sinoite (Si$_2$N$_2$O), (010) facet, slab thickness = 8.3 Å; vdW-DF-cx; computed bandgap 2.87 eV
LiVO2 (R-3m), (11-20) surface, 6.9 Å film; r2SCAN meta-GGA; computed bandgap 0.00 eV
Ti$_2$C (Fd$\bar{3}$m), (001) facet, slab thickness = 8.6 Å; DFT-LDA; computed bandgap 0.00 eV
Mg$_2$SnSiN$_4$ (I$\bar{4}$), (100) facet, slab thickness = 11.8 Å; HSE06@PBE; computed bandgap 0.61 eV
SnPb$_3$S$_4$ (Pm$\bar{3}$m); PBE0 (remark: doubtful: the run may have ended in a false, metastable or unconverged electronic or spin state); computed bandgap 0.00 eV
La2C2IBr, sheet; optB86b-vdW; computed bandgap 0.00 eV
WMoS3Se (Pm), sheet, 1 layer; HSE06@PBE; computed bandgap 2.32 eV
alpha-ZrSi, (001) facet, slab thickness = 10.6 Å; r2SCAN+rVV10; computed bandgap 0.00 eV [experiment: bulk ZrSi (B27, Pnma): band gap = 0 eV (metallic, no gap)]
FeMoSi$_2$ (P2$_1$); PW91; computed bandgap 0.00 eV
In$_2$SbCl (P$\bar{6}$m2); HSE06 hybrid DFT; computed bandgap 0.44 eV
wurtzite ZnO (P6$_3$mc), (11$\bar{2}$0) facet, slab thickness = 6.6 Å; HSE06@PBE; computed bandgap 3.08 eV [experiment: bulk ZnO (hexagonal, P63mc): band gap = 3.3 eV]
NbMo$_2$ (P$\bar{3}$m1), (0001) facet, slab thickness = 5.6 Å; DFT (PBE); computed bandgap 0.00 eV
CdI2-type HfSe$_2$, sheet, N = 2 layers; HSE06@PBE; computed bandgap 1.20 eV [experiment: bulk HfSe2 (CdI2 type, P-3m1): band gap = 1.13 eV (indirect, optical absorption)]
MgCdZn$_2$S$_4$ (P3m1); PBE0@PBE; computed bandgap 3.53 eV
α-SnS (Pnma), (010) surface, 8.0 Å film; r2SCAN meta-GGA; computed bandgap 1.26 eV [experiment: bulk SnS (alpha-SnS, orthorhombic Pnma): band gap = 1.05 eV]
CaF2 (Pnma), (001) surface, 3.5 Å film; DFT-LDA; computed bandgap 7.41 eV [experiment: bulk CaF2 (Fm-3m): band gap = 12.1 eV]
wolframite-type ScTaO4 (P2/c), (001) surface, 7.7 Å film; RPBE; computed bandgap 3.00 eV
monoclinic InGaAl2N4 (Pm, No. 6); PBE0@PBE; computed bandgap 3.37 eV
In6PAs5 (Pm); HSEsol; computed bandgap 0.42 eV
Sb$_4$Se$_3$Te$_3$ (Pm), sheet, 1-layer; HSE06 hybrid DFT; computed bandgap 1.10 eV [experiment: bulk Sb2Se1.5Te1.5 (alloy): optical gap = 0.09 eV (optical properties)]
MgSn$_2$Zn$_3$S$_3$Se$_3$ (P31m); HSE06@PBE; computed bandgap 1.26 eV
NaYbS$_2$ (R$\bar{3}$m), (11$\bar{2}$0) facet, slab thickness = 3.9 Å; DFT (PBE) (remark: 4f levels left out); computed bandgap 3.05 eV [experiment: bulk NaYbS2 (R-3m): band gap = 2.7 eV (optical absorption)]
LaPd$_2$Zn (P6$_3$/mmc), (10$\bar{1}$0) facet, slab thickness = 7.6 Å; DFT (PBE); computed bandgap 0.00 eV
InGaO$_3$ (R$\bar{3}$), (0001) facet, slab thickness = 19.1 Å; DFT (PBE); computed bandgap 1.50 eV [experiment: bulk InGaO3 (β-Ga2O3 type, C2/m): band gap = 3.3 eV (approximate)]